DFT results

- C26H12F6N2S4 (space group P-1): PET-MAD-S 1.6+D3(BJ) (machine-learned potential) (remark: doubtful: the cell isn't fully relaxed) volume 11.2 Å³/atom; vs experimental value: volume = 11.30 Å³/atom (296 K, diffraction)
- MnFe2Pb3 (space group Cmmm): PET-OMat-S (machine-learned potential) volume 21.7 Å³/atom